DFT results

Q: What does DFT-PBEsol give for SnSi2O6 (space group C2)?
A: The volume per atom is 14.1 A^3/atom.

Q: What does PET-OMat-S (machine-learned potential) give for SnGe2Si3N8 (space group #5)?
A: The volume per atom is 11.3 A^3/atom.

Q: What does PBE+rVV10L give for 3R-MoS2 (space group #160)?
A: The volume per atom is 18.2 A^3/atom.
As measured, MoS2 (R3m) has a volume of 17.61 Å³/atom (diffraction).

Task: estimate the optB88-vdW result for TiSiO4 (space group P2).
Answer: volume per atom 15.3 A^3/atom

Q: What does SevenNet-0 (machine-learned potential) give for ilmenite TiFeO3 (uniaxially strained by +1% along [0001])?
A: The volume per atom is 11.0 A^3/atom.
When unstrained TiFeO3 (R-3) is measured, the volume is 10.53 Å³/atom (diffraction).

Q: What does GFN1-xTB (tight binding) give for Al4P2AsSb (space group P-42m) (-1.2% uniaxial strain along [110])?
A: The volume per atom is 22.1 A^3/atom.

Task: estimate the DFT-PBE result for CdSn5O6 (space group #8).
Answer: volume per atom 18.4 A^3/atom

Task: estimate the DFT-PBEsol result for YZn2 (space group P63/mmc).
Answer: volume per atom 18.1 A^3/atom

Task: estimate the PET-OMAD-S (machine-learned potential) result for β-NaFeO2-type MgSiN2 ((010) plane strained biaxially by -0.5%).
Answer: volume per atom 10.6 A^3/atom

Task: estimate the DFT-PBEsol result for YSc2InN4 (space group R-3m) (+1% biaxial strain in the (10-10) plane).
Answer: volume per atom 12.5 A^3/atom

Task: estimate the PET-MAD-S 1.6 (machine-learned potential) result for GaAlInN3 (space group #156).
Answer: volume per atom 10.0 A^3/atom

Task: estimate the PET-MAD-S 1.6 (machine-learned potential) result for Ag2CuSn (space group #6) (uniaxially strained by -1.6% along [010]).
Answer: volume per atom 17.3 A^3/atom

Task: estimate the PET-OMat-S+D3(BJ) (machine-learned potential) result for PbAl2HfO6 (space group P4/mmm) (at 4 GPa).
Answer: volume per atom 10.0 A^3/atom

Q: What does DFT-PBE give for Ru2SnSeS2 (space group #7) ((010) plane strained biaxially by +2%)?
A: The volume per atom is 18.7 A^3/atom.

Q: What does PBE+U give for Rb6Fe2O5 (space group #8)?
A: The volume per atom is 23.8 A^3/atom.

Task: estimate the PET-MAD-S 1.6+D3(BJ) (machine-learned potential) result for Ga4Al3As7 (space group R3m) (R3m order with 14% unlike pairs).
Answer: volume per atom 22.5 A^3/atom

Q: What does DFT-PBEsol give for PtPd2Ni5Si8 (space group Pm) (-1.5% biaxial strain in the (100) plane)?
A: The volume per atom is 12.7 A^3/atom.

Task: estimate the MACE-MPA-0 (machine-learned potential) result for MnPdNi6 (space group #123).
Answer: volume per atom 11.8 A^3/atom

Task: estimate the DFT (LDA) result for NbTiMoN3 (space group #38) ((001) plane strained biaxially by -1.6%).
Answer: volume per atom 9.6 A^3/atom

Q: What does PET-OMat-S (machine-learned potential) give for PdPt2Co3O6 (space group C2/m) (at 16 GPa)?
A: The volume per atom is 9.7 A^3/atom.

Task: estimate the CHGNet 0.3.0 (machine-learned potential) result for Pb6S5Se (space group #164) ((0001) plane strained biaxially by +3%).
Answer: volume per atom 28.0 A^3/atom

Q: What does GFN1-xTB (tight binding) give for Ga3AlO6 (space group #8) ((001) plane strained biaxially by -1.6%)?
A: The volume per atom is 10.9 A^3/atom.

Task: estimate the PET-MAD-S 1.6 (machine-learned potential) result for Sn3Ge4Si3 (space group #8) ((100) plane strained biaxially by +1.6%).
Answer: volume per atom 26.1 A^3/atom

Q: What does DFT-r2SCAN give for Hf3TiCN3 (space group #99) ((110) plane strained biaxially by +1%)?
A: The volume per atom is 11.5 A^3/atom.